Calculated properties

Q: What does PBEsol give for Cd substituting for Ga in a sheet of InGaS2 (1 in 9) (remark: doubtful)?
A: The IP is 6.17 eV.

Q: What does PBEsol give for the (010) surface plane of TiSe (titanium(II) selenide) (#62) (6.8 Å slab)?
A: The E_vac − EF is 4.04 eV.

Task: estimate the MACE-MPA-0 (machine-learned potential) result for gallium substituting for aluminum (site 3 of 3) in ZrAl₃ (zirconium trialuminide) (#12) (site fraction 1/24).
Answer: substitution energy E_sub -0.01 eV

Q: What does HSE06 give for bismuth substituting for tin in SnSiO₄ (#65) (site fraction 1/4) (remark: doubtful: a missing or small moment may come from starting with too little spin, or none)?
A: The calculated largest gap near EF is 1.800 eV, the calculated energy separation between the highest filled and lowest empty states is 0.000 eV, the total spin moment ms of the cell is 0.000 μ_B and the highest spin magnetic moment among all atomic sites is 0.000 μ_B.

Q: What does PBEsol give for half-Heusler HfPtGe?
A: The average electron effective mass is 1.02 m₀.

Task: estimate the PBEsol result for tetragonal SrTiO3 (I4/mcm).
Answer: ΔEf -3.29 eV per atom
Experiment gives SrTiO3 (Pm-3m) a formation enthalpy of -1671 kJ/mol, or -3.463 eV/atom (298 K, Kubaschewski's thermochemical tables).

Task: estimate the r2SCAN+rVV10 result for arsenic substituting for sulfur (next to 2 Mo and 1 Nb) in a sheet of NbMoS₄ (12.5% As doping) (remark: doubtful: the average over energy may be far from the value at the Fermi level itself, and can even change the other way).
Answer: electronic density of states near the Fermi level (within about 0.4 eV) 0.512 states/eV per atom

Q: What does r2SCAN give for the (010) surface of CdHg2Zn2Te5 (Imm2) (6.7 Å film)?
A: The EA is 3.85 eV.

Q: What does r2SCAN give for Hf₃ZrO₈ (#121) (remark: doubtful: it includes the strain energy of another functional's geometry)?
A: The ZrO₂–HfO₂ mixing energy (P42/nmc endmembers as reference) is 0.819 meV/atom.

Task: estimate the HSE06@PBE result for Sn2GeS2Se4 (Cm).
Answer: calculated band gap Eg 0.78 eV

Q: What does SevenNet-0 (machine-learned potential) give for a beta-manganese(IV) oxide(100) slab (4.5 Å slab) (remark: not the ground state)?
A: The surface energy per unit area is 0.91 J m-2.

Q: What does PBEsol give for GaVSe₄ (#82)?
A: The lattice parameter a is 5.439 Å and the unit cell dimension c is 10.18 Å.